At the DFT-r2SCAN level, tetragonal SnSr5Ge2 (I4/mcm) shows a bulk elastic modulus of 33 GPa.

According to DFT-r2SCAN, rhombohedral Fe7Mn6 (R-3m) has a bulk elastic modulus of 117 GPa.

According to DFT-r2SCAN, tetragonal ordered Zr0.25Ti0.75Zn (P4/mmm) has a bulk elastic modulus of 114 GPa.

According to DFT-r2SCAN, tetragonal AgRuScY (P4mm) has a bulk elastic modulus of 95 GPa.

According to DFT-r2SCAN, tetragonal ordered CuGa1.5Al0.5 (P-4m2) has a bulk elastic modulus of 97 GPa.

At the DFT-r2SCAN level, SmZnPO (R-3m) shows a bulk elastic modulus of 107 GPa.

At the DFT-r2SCAN level, monoclinic ZrSmF7 (P21) shows a bulk elastic modulus of 52 GPa.

According to r2SCAN+rVV10, GaBi3 (Pm-3m) has a bulk elastic modulus of 53 GPa.

According to DFT-r2SCAN, orthorhombic In2RhCa (Cmcm) has a bulk elastic modulus of 71 GPa.

According to DFT-r2SCAN, Sc3Ag2Ga (P4/mmm) has a bulk elastic modulus of 88 GPa.

According to r2SCAN+rVV10, monoclinic Ga2SrBa2As4 (C2/m) has a bulk elastic modulus of 43 GPa.

At the DFT-r2SCAN level, tetragonal Al4Cu3PtLa2 (P-4m2) shows a bulk elastic modulus of 94 GPa.

According to DFT-r2SCAN, InGe2NbO8 (I-4m2) has a bulk elastic modulus of 215 GPa.

At the r2SCAN+rVV10 level, triclinic molybdenum nitride trichloride (P-1) shows a bulk elastic modulus of 14 GPa.

According to DFT-r2SCAN, orthorhombic SnPtEu (Pnma) has a bulk elastic modulus of 88 GPa.

According to r2SCAN+rVV10, rhombohedral La2AsS (R-3m) has a bulk elastic modulus of 78 GPa.

At the DFT-r2SCAN level, orthorhombic AlZn2Mg8 (Immm) shows a bulk elastic modulus of 47 GPa.

According to DFT-r2SCAN, tetragonal AlGa3La (I4mm) has a bulk elastic modulus of 72 GPa.

According to DFT-r2SCAN, tetragonal strontium tungstate (P4/nbm) has a bulk elastic modulus of 72 GPa. Experiment gives SrWO4 (scheelite, I41/a) a bulk modulus of 63 GPa (powder, ADXRD in diamond-anvil cell).

At the DFT-r2SCAN level, VFeRu2 (Fm-3m) shows a bulk elastic modulus of 256 GPa.

According to DFT-r2SCAN, cubic Ag4PdCa (F-43m) has a bulk elastic modulus of 85 GPa.

At the DFT-r2SCAN level, tetragonal AlFe6Si (P4/mmm) shows a bulk elastic modulus of 164 GPa.

At the DFT-r2SCAN level, orthorhombic AuTi2N (Cmcm) shows a bulk elastic modulus of 189 GPa.

At the DFT-r2SCAN level, triclinic InZn3CuS5 (P1) shows a bulk elastic modulus of 76 GPa.

At the DFT-r2SCAN level, orthorhombic Sn2Pt2VSc (Pmn21) shows a bulk elastic modulus of 123 GPa.

According to DFT-r2SCAN, orthorhombic tricopper silicide (Imm2) has a bulk elastic modulus of 162 GPa.

According to DFT-r2SCAN, rhombohedral Mg9Si5 (R-3c) has a bulk elastic modulus of 62 GPa.

At the DFT-r2SCAN level, monoclinic Ga2Fe5Mn5 (C2/m) shows a bulk elastic modulus of 118 GPa.

At the r2SCAN+rVV10 level, (C6H8N2)(C6I2F4) (P-1) shows a bulk elastic modulus of 14 GPa.

According to DFT-r2SCAN, orthorhombic Nb2TaC2 (Immm) has a bulk elastic modulus of 245 GPa.

According to DFT-r2SCAN, K3Nb(O2)4 (I-42m) has a bulk elastic modulus of 38 GPa.

According to DFT-r2SCAN, tetragonal AuNiY2C (P4/mmm) has a bulk elastic modulus of 118 GPa.